DFT results

RPBE+D3 gives Pb2CGe (R3m) a volume of 26.6 Å³ per atom.
revTPSS gives ScGa₂BN₄ (#6) (constrained to the ScAl₂BN₄ lattice) a calculated band gap of 2.26 eV.
PBE predicts that Co (Im-3m) has a net moment of 1.71 μB per atom. Experimentally, Co (Im-3m) has a saturation moment per atom of 1.41 μB (bcc).
PBEsol gives Pt8GeSi7 (Pm) (-3% biaxial strain in the (100) plane) a volume of 14.7 Å³ per atom.
PBE predicts that CaPb2TeO6 (Fm-3m) has a volume of 14.6 Å³ per atom.
PBE predicts that Cu2NCl (C2) has a volume of 14.8 Å³ per atom.
rev-vdW-DF2 predicts that TaSi₂C₃ (#44) ((001) biaxial strain, ε = +3%) has a longest distance from C to its first shell of neighbours of 1.835 Å and a strain normal to the (001) plane of -1.886 %.
r2SCAN gives GaBAsSb (#25) (constrained to the InBAsSb lattice) a mean distance to the nearest neighbour of 2.311 Å and a mean distance from the Ga site to its 4 nearest neighbours of 2.748 Å.
SevenNet-0 (machine-learned potential) predicts that Si2GeO6 (C222) has an energy of formation of -2.42 eV per atom.
rev-vdW-DF2 gives PbCdTe2 (P-6m2) (at 3 GPa) a volume of 36.9 Å³ per atom.
r2SCAN predicts that ScNbFe₄ (#187) (at 2.5 GPa) has a density of states within about 0.4 eV of the Fermi level of 0.601 states/eV per atom, a spin polarisation near the Fermi level of 6.08 % and a largest spin moment on one atom of 2.398 μB.
r2SCAN gives TiW (Pm-3m) (-2.4% uniaxial strain along [111]) (remark: without LO-TO splitting) a top optical phonon of 257 cm⁻¹.
CHGNet 0.3.0 (machine-learned potential) gives HgBa₂Ca₂Cu₃O₈ (#123) ((100) biaxial strain, ε = +1.5%) an energy relative to the unstrained cell of 2.384 meV/atom and a mean in-plane stress, positive in tension of 1.573 GPa.
PET-MAD-S 1.6 (machine-learned potential) predicts that ZrMoCSi (#160) (remark: without LO-TO splitting) has a top optical phonon of 623 cm⁻¹.
HSE06@PBE gives K₄CdP₂ (#166) (uniaxially strained by +1.6% along [112̄0], zero transverse strain) a calculated smallest direct gap of 1.505 eV.
MACE-MPA-0 (machine-learned potential) predicts that Co₂Ni₂Cu₄Al₇ (#156) ((0001) biaxial strain, ε∥ = -3.6%, ε⊥ = 0) has an energy relative to the unstrained cell of 36.94 meV/atom and a mean in-plane stress, positive in tension of -12.76 GPa.
PET-OMAD-S (machine-learned potential) gives CsCdIBr₂ (#123) an elastic constant C44 of 10.62 GPa, a Poisson's ratio (Hill average) of 0.288, a longitudinal speed of sound in a polycrystal of 3.015 km/s, a transverse speed of sound in a polycrystal of 1.645 km/s and an elastic Debye temperature of 166.1 K.
PBE+D3(BJ) gives rhombohedral antimony(III) selenide a density of 6.069 g/cm³, a mean distance to the nearest neighbour of 2.837 Å, a lattice constant a of 4.028 Å, a lattice constant c of 28.06 Å and a mean distance from the Sb site to its 6 nearest neighbours of 2.891 Å. As measured, Sb2Se3 (R-3m) has a = 4.02 Å (film, 15 nm, RHEED). As measured, Sb2Se3 (orthorhombic, Pnma) has a density of 5.81 g/cm³.
r2SCAN predicts that Co₃Ni₄Cu₃ (#156) ((0001) biaxial strain, ε = -1%) has a strain normal to the (0001) plane of 0.582 %.
optB88-vdW gives ZnRuAs₂ (#160) a density of states within about 0.2 eV of the Fermi level of 0.772 states/eV per atom and a mean Fermi velocity of 3.575 10⁵ m/s.
PBEsol predicts that HfTa₅C₆ (#164) has a density of states within about 0.4 eV of the Fermi level of 0.291 states/eV per atom.
PBEsol gives TaWMo₆ (#6) ((001) biaxial strain, ε = +0.5%) a longest distance from Ta to its first shell of neighbours of 2.768 Å and a strain normal to the (001) plane of -0.467 %.
PBE predicts that PbSnSTe (#160) has an energy of formation of -0.39 eV per atom.
PBE gives PtNi₃GeSi₃ (#6) an energy of formation of -0.49 eV per atom.
MACE-MPA-0 (machine-learned potential) predicts that B1 lanthanum mononitride has a bulk modulus of 124 GPa. When it is measured, the bulk modulus is 135.5 GPa (powder, high-pressure XRD).
PBE predicts that Pb₂CuCdO₄ (#123) has a density of states within about 0.2 eV of the Fermi level of 0.105 states/eV per atom.
PBEsol gives ScGd (#221) (constrained to the AgGd lattice) a net moment of 3.62 μB per atom.
PBEsol gives TaMo₅N₆ (#12) (-2.4% uniaxial deformation along [010]) a longest distance from N to its first shell of neighbours of 2.209 Å and a mean transverse strain of 0.607 %.
r2SCAN+rVV10 predicts that siderite (ferrous carbonate) (#167) (remark: not the ground state) has a largest spin moment on one atom of 3.658 μB. As measured, it has an ordered moment of 5 μB (calcite type, for Fe, neutron diffraction).
r2SCAN predicts that Cu₂GaAlO₄ (#164) ((0001) biaxial strain, ε∥ = +3%, ε⊥ = 0) has a lowest optical phonon at the zone centre (negative if imaginary) of 66.05 cm⁻¹.
PBEsol gives K₅Cl₃Br₂ (#166) (shear strain of +2.4% between the [0001] and [112̄0] directions) a hole mass (harmonic mean over directions) of 2.232 m_e, an energy relative to the unstrained cell of 0.789 meV/atom and a shear stress of 0.328 GPa.
PBEsol predicts that Sn₂CGe (#160) has a density of states within about 0.2 eV of the Fermi level of 0.172 states/eV per atom.